Computed values

* Al2 Ba1 O8 Zr2 (#147): DFT (r2SCAN) density 3.610 g/cm^3, mean nearest-neighbour distance 1.856 Å, length of lattice vector a 5.693 Å, length of lattice vector c 8.222 Å, average of the 4 shortest interatomic distances from the Zr site 1.968 Å
* As4 Ir4 S3 Te1 (#146): DFT (PBEsol) speed of sound (shear waves, polycrystal) 3.208 km/s, θ<sub>D</sub>^el 411.9 K
* C<sub>6</sub>H<sub>18</sub>BGaO (#14), P = 1 GPa: revPBE0 calculated band-gap energy 7.94 eV
* Ag3 Cu1 Se2 (#155): BEEF-vdW mean atomic volume 22.7 A^3/atom
* Pb2SiGe2 (Cm), +1% uniaxial strain along [100]: DFT (r2SCAN) E(ε) − E(0) 0.602 meV/atom, uniaxial stress (tension positive) 0.755 GPa
* Ag2SiO3 (P212121), +1.6% uniaxial strain along [010]: GLLB-SC calculated band-gap energy 1.79 eV
* wurtzite ZnTe (P63mc), -1.6% biaxial strain in the (10-10) plane: N12 mean atomic volume 27.7 A^3/atom [experiment: unstrained ZnTe (P63mc): volume 27.59 Å³/atom (diffraction)]
* B1 P1 Ru2 Y1 (#63): DFT (LDA) D(E) averaged from about 0.2 eV below to about 0.2 eV above E<sub>F</sub> 0.471 states/eV per atom
* B2 F2 O3 Sn1 (#157): SevenNet-0 (machine-learned potential) (remark: without LO-TO splitting) highest optical phonon frequency at Γ 974 cm⁻¹
* In1 Li1 Zr4 (#65): hybrid DFT (HSE06) (remark: without LO-TO splitting) highest optical phonon frequency at Γ 350 cm⁻¹
* Cl2 Ti1 (#42), (010)-plane biaxial strain: +1%: OFR2 (remark: doubtful) orientationally averaged effective hole mass (harmonic average) 1.467 m_e
* Hg4 Se5 Sn1 (#166), with the lattice vectors of Pb<sub>4</sub>SnSe<sub>5</sub>: DFT (r2SCAN) (remark: doubtful) D(E) averaged from about 0.2 eV below to about 0.2 eV above E<sub>F</sub> 0.339 states/eV per atom
* Pb3P2Se6 (P-3), -1% uniaxial strain along [1-100]: MS1 calculated band-gap energy 1.00 eV
* Cd2 Hg1 Mg3 Se6 (#156): SG4 stiffness matrix element C13 36.57 GPa, stiffness matrix element C33 72.00 GPa, stiffness matrix element C44 12.11 GPa, VRH Poisson's ratio 0.374, longitudinal acoustic velocity (polycrystalline average) 3.694 km/s, speed of sound (shear waves, polycrystal) 1.659 km/s
* R-Nb<sub>2</sub>O<sub>5</sub> (#12), under uniaxial strain of -1.2% in the [001] direction: DFT (LDA) orientationally averaged effective hole mass (harmonic average) 1.961 m_e, E(ε) − E(0) 2.055 meV/atom, uniaxial stress (tension positive) -3.725 GPa
* AgAl (Cmmm): WC (remark: doubtful: it includes the strain energy of another functional's geometry) formation enthalpy 0.05 eV/atom
* Pd1 Pt4 (#12), P = 12 GPa: DFT (PBEsol) D(E) averaged from about 0.2 eV below to about 0.2 eV above E<sub>F</sub> 1.729 states/eV per atom
* Se2 Si1 (#122): PET-MAD-S 1.6+D3(BJ) (machine-learned potential) mean atomic volume 25.3 A^3/atom [experiment: Se2 Si1 (Ibam): volume 28.25 Å³/atom (diffraction)]
* Nb1 S1 Te1 (#216): DFT (PBEsol) D(E) averaged from about 0.4 eV below to about 0.4 eV above E<sub>F</sub> 0.679 states/eV per atom
* fluorite-type AmO<sub>2</sub>, (001)-plane biaxial strain: +1.5%: DFT (PBEsol) lowest q = 0 optical phonon frequency ν<sub>opt</sub> (minus sign if imaginary) 320.9 cm⁻¹
* Nb2 O9 Sr3 Ti1 (#164): MACE-MPA-0 (machine-learned potential) isotropic shear modulus μ (Hill approximation) 84.08 GPa, Young's modulus (Voigt–Reuss–Hill average) 216.5 GPa, stiffness matrix element C11 275.6 GPa, stiffness matrix element C12 109.7 GPa, stiffness matrix element C13 123.7 GPa, stiffness matrix element C33 263.8 GPa
* Sn4ZnSe5 (I4): MS0 calculated minimum direct energy gap 0.819 eV
* monoclinic ZrO2 (P21/c), +4.5% shear strain between [100] and [010]: MN15 calculated minimum direct energy gap 7.109 eV [experiment: unstrained ZrO2 (monoclinic, P21/c): smallest direct gap 5.3 eV (electron energy loss spectroscopy)]
* Ca1 Pb1 Sn2 Te4 (#65): mBEEF (remark: doubtful: it includes the strain energy of another functional's geometry) ΔE relative to the P2/m configuration -10.47 meV/atom
* Mo2 Ni1 Pt1 (#25): r2SCAN+SOC D(E) averaged from about 0.2 eV below to about 0.2 eV above E<sub>F</sub> 0.769 states/eV per atom, mean Fermi speed 3.372 10⁵ m/s
* Ga2 S1 Te1 (#123): DFT (PBEsol) (remark: doubtful) mean Fermi speed 9.018 10⁵ m/s
* Au5Sn (R32), +4.5% shear strain between [0001] and [1-100]: DFT (PBEsol) power reflection coefficient at 589 nm 69.66 %, n at 589 nm 1.783, extinction coefficient k at 589 nm 3.970, extinction coefficient k at 193 nm 1.740
* S2 Se2 Sn7 Te3 (#166), (0001)-plane biaxial strain: -1.2%: PET-OMat-S (machine-learned potential) mean atomic volume 28.7 A^3/atom
* Sr2AuO2I (R-3m): vdW-DF calculated band-gap energy 2.97 eV
* Pd3 S5 Se1 (#146), (0001)-plane biaxial strain: +1%: rev-vdW-DF2 D(E) averaged from about 0.2 eV below to about 0.2 eV above E<sub>F</sub> 0.353 states/eV per atom, E(ε) − E(0) 1.828 meV/atom, mean in-plane normal stress in the tension-positive convention 1.700 GPa
* Co4 Eu1 P3 (#123): DFT (PBEsol) mean atomic volume 13.2 A^3/atom
* N (#194), P = 1.5 GPa: DD-PBE0 calculated minimum direct energy gap 13.37 eV, optical transition energy (median) 18.63 eV [experiment: N2 (Pa-3): optical gap 8.5 eV (film, 6 K, VUV absorption)]